Computed values

## monoclinic ordered Hf0.5Zr0.5O2 (space group Pc, monoclinic), (100)-plane biaxial strain: -1%
r2SCAN results
calculated lowest direct bandgap: 4.468 eV

## C54 TiSi2 (space group Fddd), at 12 GPa
PBEsol results
density of states within about 0.2 eV of the Fermi energy: 0.343 states/eV per atom

## orthorhombic CrCTe (space group Pmn2_1, orthorhombic), (010)-plane biaxial strain: +1%
PBE results
maximum first-shell C–neighbour separation r_max: 2.181 angstrom
strain perpendicular to the (010) plane: -0.888 %

## trigonal SnSi7C4Ge4 (space group P3m1, trigonal), (0001)-plane biaxial strain: -0.8%
PBEsol results
strain perpendicular to the (0001) plane: 0.493 %

## cubic BP
LDA results
average volume per atom: 11.3 Å3/atom
observed: volume 11.77 Å³/atom (diffraction)

## hexagonal ZrN (space group P6_3/mmc, hexagonal)
WC results
density of states within about 0.2 eV of the Fermi energy: 0.301 states/eV per atom

## cubic WNa2O4 (space group Fd-3m, cubic), (001)-plane biaxial strain: +0.8%
PBEsol results
average electron effective mass: 0.54 m0

## monoclinic ordered Ge0.5Si0.5O2 (space group P2_1, monoclinic), uniaxial [100] strain of -3%
PBEsol results
average electron effective mass: 0.56 m0

## trigonal TiSiC2 (space group P3m1, trigonal), (0001)-plane biaxial strain: -1%
LDA results
average volume per atom: 11.3 Å3/atom

## monoclinic Pd2HfZrSi4 (space group Pm, monoclinic)
PBEsol results
mass density: 7.775 g/cm3
average distance from each atom to its closest neighbor: 2.500 angstrom
lattice parameter a: 4.919 angstrom
lattice constant b: 3.726 angstrom
length of lattice vector c: 6.932 angstrom
cell angle beta (conventional cell): 90.20 deg

## tetragonal Pd4Ba2PSi3 (space group P4mm, tetragonal)
PW91 results
remark: doubtful: the k-mesh, or the interpolation on it, may be too coarse
density of states within about 0.2 eV of the Fermi energy: 0.435 states/eV per atom

## tetragonal Be2Li2CS (space group P4mm, tetragonal)
HSE06@PBE results
calculated bandgap: 2.33 eV

## trigonal ordered ZrS1.5Se0.5 (space group P3m1, trigonal)
PET-OMAD-S (machine-learned potential) results
remark: doubtful: it includes the strain energy of another functional's geometry
enthalpy of formation: -1.52 eV/atom

## BiSbS3, two-dimensional (2D) nanosheet
PET-OMat-S (machine-learned potential) results
lowest q = 0 optical phonon frequency ν_opt (minus sign if imaginary): 41.86 cm-1

## tetragonal YHF2 (space group P4/mmm, tetragonal)
LDA results
remark: without LO-TO splitting
highest Γ-point phonon frequency: 1424 cm-1

## rhombohedral NbLi2SbO6 (space group R3, rhombohedral)
LDA results
average volume per atom: 10.8 Å3/atom